Calculated properties

HSEsol gives tetragonal BaCu$_{2}$O$_{2}$ (I4$_{1}$/amd, No. 141) (-1.5% isotropic strain within the (110) plane) a computed E$_{gap}$ of 2.46 eV.
HISS gives cubic Xe (Im$\bar{3}$m, No. 229) (external pressure of 1 GPa) a computed E$_{gap}$ of 7.90 eV. In experiments on Xe (Fm-3m) at ambient pressure, the optical gap is 8.37 eV (n=1 exciton in vacuum-ultraviolet absorption).
PBEsol+DMFT predicts that orthorhombic TaVB$_{4}$ (Pmma, No. 51) has a computed E$_{gap}$ of 0.00 eV.
vdW-DF3-opt1 gives orthorhombic B$_{3}$P$_{2}$As (Pmm2, No. 25) a computed E$_{gap}$ of 1.10 eV.
DFT (LDA) predicts that FeOBr (P2/c) has a computed E$_{gap}$ of 0.00 eV.
hybrid DFT (HSE06) gives orthorhombic Hf$_{2}$TiNi$_{4}$Ge$_{4}$ (Immm, No. 71) (+1.6% strain applied along the [010] axis) a computed E$_{gap}$ of 0.00 eV.
DFT-PBEsol predicts that rhombohedral Sr$_{3}$Sc$_{4}$O$_{9}$ (R3, No. 146) (with the lattice vectors of Sr$_{3}$Lu$_{4}$O$_{9}$) has a computed E$_{gap}$ of 3.51 eV.
hybrid DFT (HSE06) gives tetragonal Rb$_{2}$CdGeSe$_{4}$ (I$\bar{4}$, No. 82) (with the lattice vectors of K$_{2}$CdGeSe$_{4}$) a computed E$_{gap}$ of 2.66 eV.
SCAN+rVV10 predicts that tetragonal Ta$_{2}$MnCuPt$_{12}$ (I4/mmm, No. 139) (+1% isotropic strain within the (001) plane) has a computed E$_{gap}$ of 0.00 eV.
DFT (LDA) predicts that rock-salt InN (Fm-3m) (remark: doubtful: so small a gap may close between the k-points) has a computed E$_{gap}$ of 0.03 eV. When InN (phase not stated) is measured, the band gap is 0.7 eV (typical value).
DD-r2SCANH predicts that CaSe2 (Pna21) has a computed E$_{gap}$ of 2.38 eV.
hybrid DFT (HSE06) predicts that orthorhombic V$_{2}$IrRh (Cmmm, No. 65) has a computed E$_{gap}$ of 0.00 eV.
TM predicts that Pb2YNbO6 (C2/m) (+2.4% biaxial strain in the (001) plane) has a computed E$_{gap}$ of 2.04 eV.
DFT-PBEsol gives trigonal HgCu$_{3}$S$_{3}$Te (P3m1, No. 156) a computed E$_{gap}$ of 0.00 eV.
HSE12s gives hexagonal YTi$_{3}$N$_{4}$ (P6$_{3}$/mmc, No. 194) a computed E$_{gap}$ of 0.00 eV.
N12 predicts that SnGe2C3Si2 (P1) (+2.4% biaxial strain in the (001) plane, other dimensions held) (remark: doubtful: the gap is so narrow that the bands may be crossed or inverted) has a computed E$_{gap}$ of 0.08 eV.